Q: What does DFT (PBEsol) give for the point defect O_N (site 2 of 2) in beta-Si₃N₄ (sublattice concentration 1/16)?
A: The lattice constant a is 7.580 Å, the lattice constant c is 2.968 Å, the mean distance from the doped site to its 3 nearest neighbours is 1.802 Å and the change in volume per atom is 0.647 %.

Task: estimate the DFT (r2SCAN) result for Mg5ZnO6 (P31m).
Answer: lattice constant a 5.665 Å and lattice constant c 5.082 Å

Q: What does DFT (PBE) give for trigonal ordered Mg₀.₅Zn₀.₅Te (P3m1)?
A: The lattice constant a is 4.470 Å and the lattice constant c is 14.77 Å.

When Co (Fm-3m) is measured, a = 3.55 Å (fcc (β), 293 K).
Q: What does DFT (PBEsol) give for cubic Co (Fm-3m)?
A: The lattice constant a is 3.477 Å, the mean distance to the nearest neighbour is 2.459 Å and the mean distance from Co to its 12 nearest neighbours is 2.459 Å.

Task: estimate the DFT (PBE) result for rhombohedral ordered Sc₀.₈In₀.₂N (R-3m).
Answer: lattice constant a 3.225 Å and lattice constant c 39.21 Å

Q: What does DFT (PBE) give for Bi substituting for Si (site 1 of 2) in BaSrSi4 (P-3m1) (1 in 16)?
A: The lattice constant a is 4.091 Å, the lattice constant c is 10.56 Å, the mean distance from the doped site to its 3 nearest neighbours is 2.772 Å and the change in volume per atom is 3.938 %.

Task: estimate the DFT (r2SCAN) result for the point defect Se_Cl in matlockite-type SrFCl (P4/nmm) (sublattice concentration 1/8).
Answer: lattice constant a 4.140 Å, lattice constant c 7.066 Å, mean distance from the doped site to its 13 nearest neighbours 3.310 Å and change in volume per atom 1.825 %

Q: What does DFT (PBE) give for rhombohedral NiFe₅ (R-3m)?
A: The lattice constant a is 3.890 Å, the lattice constant c is 18.99 Å, the density is 6.766 g/cm³, the mean distance to the nearest neighbour is 2.372 Å and the shortest distance between two atoms is 2.365 Å.

Q: What does DFT (PBE) give for the point defect Ga_Si in trigonal VSiC₂ (P3m1) (sublattice concentration 1/9)?
A: The lattice constant a is 3.148 Å, the lattice constant c is 5.245 Å and the change in volume per atom is 1.077 %.

When Ag2F (P-3m1) is measured, a = 2.977, c = 5.688 Å (20 K, neutron powder diffraction).
Task: estimate the DFT (PBEsol) result for silver subfluoride (Ag2F) (P-3m1).
Answer: lattice constant a 2.947 Å and lattice constant c 5.740 Å

Task: estimate the DFT (PBEsol) result for Y2ScAlO6 (P-6m2).
Answer: lattice constant a 3.510 Å and lattice constant c 11.73 Å

Task: estimate the DFT (r2SCAN) result for the point defect Mn_V (6-fold site) in orthorhombic AlV₂O₄ (Imma) (sublattice concentration 1/8).
Answer: lattice constant a 5.838 Å, lattice constant b 5.805 Å, lattice constant c 8.551 Å, mean distance from the doped site to its 6 nearest neighbours 2.116 Å and change in volume per atom 0.693 %

Q: What does DFT (r2SCAN) give for the point defect Sc_Zr in trigonal Ta₂ZrC₃ (P-3m1) (sublattice concentration 1/4)?
A: The lattice constant a is 3.199 Å, the lattice constant c is 7.873 Å, the mean distance from the doped site to its 6 nearest neighbours is 2.320 Å and the change in volume per atom is -0.456 %.

Task: estimate the DFT (PBE) result for monoclinic VTi₃O₈ (Cm).
Answer: lattice constant a 12.27 Å, lattice constant b 3.757 Å, lattice constant c 6.586 Å, density 3.690 g/cm³, mean distance to the nearest neighbour 1.845 Å and β of the conventional cell 107.1 °

Q: What does DFT (PBE) give for a sheet of VCrO2Br2?
A: The lattice constant a is 3.370 Å, the lattice constant b is 3.836 Å, the mean distance to the nearest neighbour is 2.153 Å, the height between the outermost atoms is 5.430 Å, the mean distance from V to its 4 nearest neighbours is 2.036 Å and the mean distance from Cr to its 4 nearest neighbours is 2.036 Å.

Task: estimate the DFT (PBEsol) result for Pb substituting for Ba in cubic BaSnO3 (Pm-3m) (1 in 7).
Answer: lattice constant a 4.130 Å, mean distance from the doped site to its 12 nearest neighbours 2.936 Å and change in volume per atom -0.359 %